1. Rb2U3RuO12 [R-3m]: r²SCAN electron effective mass m* 3.60 m_0
2. Ca2SiS4 [P2_1/m]: r²SCAN electron effective mass m* 0.65 m_0
3. CuIn5S8 [C2]: r²SCAN electron effective mass m* 0.20 m_0; vs measured: CuIn5S8 (alloy, Fd-3m): electron mass 0.2 m_e (fit to temperature-dependent Hall data)
4. C8H18BrLiN2O4 [Fdd2]: r2SCAN+rVV10 electron effective mass m* 4.50 m_0
5. RbICl2 [R-3m]: r2SCAN+rVV10 electron effective mass m* 1.20 m_0
6. KNdGeS4 [P21]: r2SCAN+rVV10 electron effective mass m* 1.20 m_0
7. Na2LiCoF6 [I4/m]: r2SCAN+U electron effective mass m* 7.70 m_0
8. Zn2NiIrO6 [P21/c]: r2SCAN+U electron effective mass m* 3.60 m_0
9. C4H9NOS2 [P-1]: r2SCAN+rVV10 electron effective mass m* 2.70 m_0
10. Rb2PuSnSe4 [P2/m]: r2SCAN+rVV10 electron effective mass m* 7.00 m_0
11. Rb2Bi2PaS6 [C2/m]: r2SCAN+rVV10 electron effective mass m* 1.30 m_0
12. BiZnInS4 [Imma]: r²SCAN electron effective mass m* 0.24 m_0
13. La3BS6 [Cmc21]: r²SCAN electron effective mass m* 1.30 m_0
14. K3Mg2HgF9 [P-3m1]: r²SCAN electron effective mass m* 0.89 m_0
15. PtSnTe [P2_13]: r²SCAN electron effective mass m* 0.94 m_0
16. PbO [Aem2]: r2SCAN+rVV10 electron effective mass m* 0.32 m_0
17. ScAlTe3 [Ama2]: r2SCAN+rVV10 electron effective mass m* 0.74 m_0
18. Ba2LaNbO6 [Pn-3]: r²SCAN electron effective mass m* 1.00 m_0
19. La2Al2GeS8 [Cmc2_1]: r²SCAN electron effective mass m* 1.10 m_0
20. ZnMnBr4 [R-3m]: r2SCAN+U+rVV10 electron effective mass m* 0.82 m_0
21. KLiPaS3 [P2_1/m]: r2SCAN+rVV10 electron effective mass m* 11.00 m_0
22. RbMgTiBr6 [C2/c]: r2SCAN+U+rVV10 electron effective mass m* 12.00 m_0
23. 6H-ZnSe: r²SCAN electron effective mass m* 0.13 m_0; vs measured: ZnSe (F-43m): electron mass 0.16 m_e (zone-centre band edge, estimated for 0 K)
24. C2H8I3NSn [Pna2_1]: r2SCAN+rVV10 electron effective mass m* 1.70 m_0
25. KV5S8 [Cm]: r²SCAN electron effective mass m* 2.10 m_0
26. Sr2ZrGeS5 [Cmc2_1]: r²SCAN electron effective mass m* 0.76 m_0
27. RaLaF5 [C2/c]: r²SCAN electron effective mass m* 45.00 m_0
28. C7H5Cl5OTi [P-1]: r2SCAN+rVV10 electron effective mass m* 9.60 m_0
29. AuScOSe [P222_1]: r²SCAN electron effective mass m* 1.80 m_0
30. GaPO4 [P2_1]: r²SCAN electron effective mass m* 0.55 m_0
31. Sr3VSi2O8 [P-3m1]: r2SCAN+U electron effective mass m* 0.46 m_0
32. Tm2HgSe4 [Fd-3m]: r2SCAN+rVV10 electron effective mass m* 0.08 m_0